Sn<sub>5</sub>Ge<sub>3</sub>Si<sub>2</sub> (space group #8) was studied in PET-OMat-S (machine-learned potential) (remark: without LO-TO splitting), where its highest phonon wavenumber at q = 0 (without LO–TO splitting) equals 340 cm-1.
ZrBrCl (space group P4/nmm) was studied in SevenNet-l3i5 (machine-learned potential) (remark: without LO-TO splitting), where its highest phonon wavenumber at q = 0 (without LO–TO splitting) equals 257 cm-1.
lonsdaleite germanium ((10-10) biaxial strain, ε = -1.6%) was studied in optB86b-vdW (remark: doubtful: the k-mesh, or the interpolation on it, may be too coarse; without LO-TO splitting), where its highest phonon wavenumber at q = 0 (without LO–TO splitting) equals 285 cm-1. Experimentally, unstrained Ge (4-layer polytype, P63/mmc) has a highest zone-centre phonon of 299 cm⁻¹ (powder, Raman).
LaIrGe3 (space group I4mm) (at 4 GPa) was studied in MACE-MPA-0 (machine-learned potential) (remark: without LO-TO splitting), where its highest phonon wavenumber at q = 0 (without LO–TO splitting) equals 259 cm-1.
Within PET-OMat-S (machine-learned potential), HfVN2 (space group P-6m2) (remark: without LO-TO splitting) is found to have a highest phonon wavenumber at q = 0 (without LO–TO splitting) of 664 cm-1.
Within PET-OMat-S (machine-learned potential), ZrTi<sub>3</sub>Si<sub>4</sub> (space group #6) (remark: without LO-TO splitting) is found to have a highest phonon wavenumber at q = 0 (without LO–TO splitting) of 427 cm-1.
Within GGA-PBE, Ga2CS (space group R3m) (+2% uniaxial strain along [0001], other dimensions held) (remark: without LO-TO splitting) is found to have a highest phonon wavenumber at q = 0 (without LO–TO splitting) of 584 cm-1.
Within r²SCAN, anti-CdI2-type silver oxide ((0001) biaxial strain, ε = +1.5%) (remark: without LO-TO splitting) is found to have a highest phonon wavenumber at q = 0 (without LO–TO splitting) of 319 cm-1. As measured, unstrained Ag2O (Pn-3m) has a highest zone-centre phonon of 540 cm⁻¹ (powder, 300 K, far-infrared absorption).
Within PET-OMat-S (machine-learned potential), FeCoPt<sub>2</sub> (space group #65) (remark: without LO-TO splitting) is found to have a highest phonon wavenumber at q = 0 (without LO–TO splitting) of 237 cm-1.
Within SevenNet-l3i5 (machine-learned potential), Co<sub>2</sub>PdGe (space group #225) (remark: without LO-TO splitting) is found to have a highest phonon wavenumber at q = 0 (without LO–TO splitting) of 244 cm-1.
Within MACE-MPA-0 (machine-learned potential), Hf3Bi2S3 (space group P-62m) (remark: without LO-TO splitting) is found to have a highest phonon wavenumber at q = 0 (without LO–TO splitting) of 277 cm-1.
Within GGA-PBEsol, vacancy-ordered double perovskite Rb2PtCl6 (on the lattice of Cs2PtCl6) (remark: without LO-TO splitting) is found to have a highest phonon wavenumber at q = 0 (without LO–TO splitting) of 334 cm-1.